Calculated properties

Crystal; Space group; Case; Method; Result; experiment
NaH3N2C2O3; P21/m; point defect P_O (site 1 of 3), 1 in 12; HSE06 hybrid DFT; "lattice constant a 5.168 Å; lattice constant b 6.770 Å; lattice constant c 7.367 Å; mean distance from the doped site to its nearest neighbour 1.715 Å; change in volume per atom 6.576 %"; -
MgIr2Zn6; -; (11-20) film, about 7 Å thick ({10-10} on the underlying hexagonal axes); DFT (PBEsol); "lattice constant a 4.998 Å; lattice constant b 6.826 Å; mean distance to the nearest neighbour 2.492 Å; height between the outermost atoms 6.103 Å"; -
Mg5LaAg4; P4/mmm; -; r2SCAN meta-GGA; "lattice constant a 3.310 Å; lattice constant c 18.59 Å; density 5.642 g/cm³; mean distance to the nearest neighbour 2.905 Å; shortest distance between two atoms 2.854 Å"; -
pyrochlore Ca2Nb2O7; -; -; DFT (PBEsol); lattice constant a 10.40 Å; a = 10.34 Å (diffraction)
In3La3Pt2Rh; P31m; point defect Pb_In, 1 in 9; r2SCAN meta-GGA; "lattice constant a 7.790 Å; lattice constant c 4.094 Å; mean distance from the doped site to its 12 nearest neighbours 3.255 Å; change in volume per atom 0.417 %"; -
Pt5SSe5Te4; P3m1; -; r2SCAN+D3(BJ); "lattice constant a 3.846 Å; lattice constant c 25.89 Å"; -
cubic Laves phase Co2Y; Fd-3m; point defect Ta_Y, 1 in 8; r2SCAN meta-GGA; "lattice constant a 7.110 Å; mean distance from the doped site to its 16 nearest neighbours 2.919 Å; change in volume per atom -2.757 %"; -
Sc5Se4Si; -; (100) surface slab, about 9 Å thick ({310} on the underlying cubic axes); DFT (PBEsol); "lattice constant a 5.389 Å; lattice constant b 8.552 Å; mean distance to the nearest neighbour 2.591 Å; height between the outermost atoms 7.950 Å"; -
Cu4FeS4; I-42m; -; DFT (PBEsol); "lattice constant a 5.261 Å; lattice constant c 10.43 Å"; -
Al5GaSb6; R3; -; HSE06 hybrid DFT; "lattice constant a 7.528 Å; lattice constant c 21.47 Å"; -
AlFe3; Cmcm; -; DFT (PBEsol); "lattice constant a 5.108 Å; lattice constant b 8.844 Å; lattice constant c 4.116 Å; density 6.947 g/cm³; mean distance to the nearest neighbour 2.470 Å; mean distance from Al to its 12 nearest neighbours 2.562 Å"; AlFe3 (Fm-3m): density 6.648 g/cm³ (X-ray)
3R-CuLaO2; -; point defect S_O, 1 in 16; r2SCAN meta-GGA; "lattice constant a 3.881 Å; lattice constant c 17.15 Å; mean distance from the doped site to its nearest neighbour 1.997 Å; change in volume per atom 3.067 %"; -
Cu3PSSe3; Cm; point defect Cl_Se (site 1 of 2), 1 in 12; r2SCAN meta-GGA; "lattice constant a 7.778 Å; lattice constant b 7.627 Å; lattice constant c 6.495 Å; mean distance from the doped site to its 4 nearest neighbours 2.522 Å; change in volume per atom 0.854 %"; -
Ge3Si5; P-4m2; point defect Al_Si (next to 2 Ge and 2 Si), 1 in 20; r2SCAN meta-GGA; "lattice constant a 3.903 Å; lattice constant c 11.12 Å; mean distance from the doped site to its 4 nearest neighbours 2.451 Å; change in volume per atom 0.775 %"; -
Al3Cu2La3; P21/m; point defect Pb_Al (9-fold site), 1 in 12; r2SCAN meta-GGA; "lattice constant a 4.674 Å; lattice constant b 15.37 Å; lattice constant c 5.753 Å; mean distance from the doped site to its 2 nearest neighbours 2.836 Å; change in volume per atom 2.636 %"; -
Ga4IrLa2Pt3; P-4m2; -; r2SCAN meta-GGA; "lattice constant a 4.298 Å; lattice constant c 10.43 Å"; -